Calculated properties

Crystal  Space group  Case  Functional  Remark  Result  experiment
KZrTe2  No. 160  antimony substitutional on tellurium (Sb_{Te}) (site 2 of 2), sublattice concentration 1/14  HSE06  -  electronic density of states near the Fermi level (within about 0.4 eV) 0.409 states/eV per atom  -
Au6AgIn2  No. 136  -  PBEsol  -  electronic density of states near the Fermi level (within about 0.4 eV) 0.260 states/eV per atom  -
Sc9In3N2  No. 164  zinc substitutional on indium (Zn_{In}) (site 2 of 2), sublattice concentration 1/6  r2SCAN  -  electronic density of states near the Fermi level (within about 0.4 eV) 0.764 states/eV per atom  -
MgMn6Sn6  No. 191  -  TM  -  electronic density of states near the Fermi level (within about 0.4 eV) 0.522 states/eV per atom; spin polarization ratio near the Fermi energy -36.29 %; maximum local spin moment 2.375 μB  ordered moment 2.29 μB (single crystal, for Mn, 5 K, single-crystal neutron diffraction)
Pd6SiSb2  No. 157  lead substitutional on antimony (Pb_{Sb}), sublattice concentration 1/12  r2SCAN  -  electronic density of states near the Fermi level (within about 0.4 eV) 0.313 states/eV per atom  -
Pd4CuIn  No. 12  neutral vacancy on the palladium sublattice (V_{Pd}) (next to 3 Cu, 2 In and 7 Pd), 36-site supercell  HSE06  -  electronic density of states near the Fermi level (within about 0.4 eV) 0.284 states/eV per atom  -
CuCoGaO4  No. 74  nickel substitutional on cobalt (Ni_{Co}), sublattice concentration 1/4  PBEsol  not the ground state  electronic density of states near the Fermi level (within about 0.4 eV) 0.657 states/eV per atom; spin polarization ratio near the Fermi energy -8.96 %; total spin moment m_s of the cell 9.45 μB; maximum local spin moment 2.388 μB  -
Zr2Al2Si2C5  No. 166  gallium substitutional on aluminum (Ga_{Al}), 25% Ga-doped  SG4  -  electronic density of states near the Fermi level (within about 0.4 eV) 0.137 states/eV per atom  -
Sr2IrCu3Ga4  No. 115  neutral iridium interstitial (Ir_{i}), 30-site supercell  N12  -  electronic density of states near the Fermi level (within about 0.4 eV) 0.469 states/eV per atom  -
SnPt4Se10  No. 164  lead substitutional on tin (Pb_{Sn}), sublattice concentration 1/4  GFN1-xTB (tight binding)  -  electronic density of states near the Fermi level (within about 0.4 eV) 0.277 states/eV per atom  -
AuGa  No. 62  nickel substitutional on gold (Ni_{Au}), sublattice concentration 1/16  HSE12  -  electronic density of states near the Fermi level (within about 0.4 eV) 0.204 states/eV per atom  -
FePd6In  P4/mmm  Tl substituting for In, 1 in 4  OFR2  -  electronic density of states near the Fermi level (within about 0.4 eV) 0.759 states/eV per atom; spin polarization ratio near the Fermi energy -14.87 %; total spin moment m_s of the cell 17.39 μB; maximum local spin moment 3.313 μB  -
La2Ir5Ni5  Pmmm  Co substituting for Ir (next to 4 Ir and 4 Ni), 1 in 10  HSE06  -  electronic density of states near the Fermi level (within about 0.4 eV) 0.566 states/eV per atom  -
Y6Sb2As3Te  No. 2  tungsten substitutional on antimony (W_{Sb}), sublattice concentration 1/6  r2SCAN  -  electronic density of states near the Fermi level (within about 0.4 eV) 0.251 states/eV per atom  -
MgSc4RuGa2  R-3m  neutral Ga-on-Ru antisite, 32-atom cell  HSE06  -  electronic density of states near the Fermi level (within about 0.4 eV) 0.316 states/eV per atom  -
MgMn2Rh3  No. 123  cadmium substitutional on magnesium (Cd_{Mg}), sublattice concentration 1/4  r2SCAN  -  electronic density of states near the Fermi level (within about 0.4 eV) 0.808 states/eV per atom; spin polarization ratio near the Fermi energy 53.54 %; maximum local spin moment 3.827 μB  -